First-principles data

crystal, symmetry, system, method, remark, result, measured
intermetallic CaPt3Ga4, P4/mmm, -, DFT (PBEsol), -, ρ 10.30 g/cm^3; average distance from each atom to its closest neighbor 2.608 Å; lattice constant a 4.133 Å; length of lattice vector c 8.537 Å; ⟨d⟩ from the Ca site to its 16 NNs 3.326 Å, -
SrNiSn3, Fmm2, -, r2SCAN+rVV10, -, electronic DOS in a window of about ±0.4 eV centered on the Fermi energy 0.341 states/eV per atom, -
K2NiF4-type MnSr2O4, -, -, PBEsol+DMFT, not the ground state, largest screened d-shell local moment in the paramagnetic phase 2.936 Bohr magnetons; largest instantaneous d-shell magnetic moment 3.142 Bohr magnetons, -
Ga2AlPAs2, I-4m2, -, SG4, doubtful, "orientationally averaged electronic relative permittivity εr,∞ 11.37; direction-averaged n(0) 3.371", -
magnesium carbide Mg2C3, C2/m, -, r2SCAN+SOC, doubtful: it includes the strain energy of another functional's geometry, heat of formation 0.0 eV per atom, Mg2C3 (Pnnm): formation enthalpy = 79.5 kJ/mol (298 K)
ordered Mg0.5Cd0.5Se0.5Te0.5, R3m, pressure: 1 GPa, r2SCANh, -, theoretical bandgap energy 2.0 eV, -
BAl2P2As, I-4m2, -, B1WC, -, theoretical direct band gap 1.731 eV, -
zinc indium oxide Zn2In2O5, R3m, -, HSE06 hybrid DFT, -, volume per atom 13 Å³ per atom, -
AsH, Ama2, -, PET-OMat-S+D3(BJ) (machine-learned potential), doubtful: it relaxed to a cell whose proportions differ from the given one's by over 8%, volume per atom 16 Å³ per atom, -
intermetallic YRhAuIn, Pmmm, -, DFT (PBEsol), -, lowest optical-branch frequency at the BZ center (negative for an imaginary mode) 44.55 cm-1, -
RuAl, Amm2, -, HSE06 hybrid DFT, -, volume per atom 15 Å³ per atom, RuAl (Pm-3m): volume = 13.39 Å³/atom (diffraction)
Na2TiF6, P-62m, -, HSE06+BSE, -, exciton binding energy (lowest direct state) 2.425 eV; energy of the first bright exciton 3.755 eV; n(589 nm) with excitonic effects 1.784, "Na2TiF6 (P321): refractive index = 1.412 (at 589 nm, least principal value)"
AsNS2F6, C2/m, at 1 GPa, rVV10, -, lowest optical-branch frequency at the BZ center (negative for an imaginary mode) 60.91 cm-1, -
barium yttrium oxide Ba3Y4O9, R-3, -, r2SCAN meta-GGA, -, volume per atom 17 Å³ per atom, -
In4NAs2Sb, P3m1, -, BEEF-vdW, -, volume per atom 28 Å³ per atom, -
intermetallic CaTi2Ir3, P4/mmm, -, PBEsol+DMFT, -, largest screened d-shell local moment in the paramagnetic phase 0.059 Bohr magnetons; largest instantaneous d-shell magnetic moment 1.543 Bohr magnetons; effective mass enhancement 1.054, -
intermetallic TaW3Mo4, Pmm2, -, r2SCAN+D3(BJ)-ATM, -, volume per atom 16 Å³ per atom, -
Ni2AuAg, Fm-3m, -, BEEF-vdW, -, elastic stiffness coefficient c12 123.4 GPa; elastic stiffness coefficient c44 82.90 GPa; highest spin moment of any atom 0.251 Bohr magnetons; Hill-averaged Poisson ratio 0.380, -
ordered Hg0.4Cd0.6S0.2Se0.8, Imm2, -, Stillinger-Weber (force field), -, isotropic shear modulus μ (Hill approximation) 27.16 GPa; isotropic Young's modulus in the Voigt–Reuss–Hill (VRH) scheme 69.83 GPa; Hill-averaged Poisson ratio 0.285; longitudinal wave velocity of the polycrystalline aggregate 3.698 km s⁻¹; aggregate shear-wave velocity VS 2.026 km s⁻¹; Debye characteristic temperature from elastic data 223.5 K, -
strontium hafnium oxide Sr6HfO8, Fm-3m, -, PET-OMAD-S (machine-learned potential), -, volume per atom 17 Å³ per atom, -
titanium cobalt phosphide Ti2CoP, Amm2, -, HSE06 hybrid DFT, -, electronic DOS in a window of about ±0.2 eV centered on the Fermi energy 0.799 states/eV per atom; ⟨vF⟩ 2.548 10⁵ m/s, -
nickel cobalt sulfide NiCoS2, R-3m, -, HSE06 hybrid DFT, -, lowest optical-branch frequency at the BZ center (negative for an imaginary mode) 108.6 cm-1, -
hcp Fe, P63/mmc, -, DFT (PBEsol), -, volume per atom 10 Å³ per atom, "Fe (Im-3m): volume = 11.77 Å³/atom (300 K, diffraction)"
TiMn2Si, Fm-3m, -, mBEEF, doubtful, volume per atom 12 Å³ per atom, -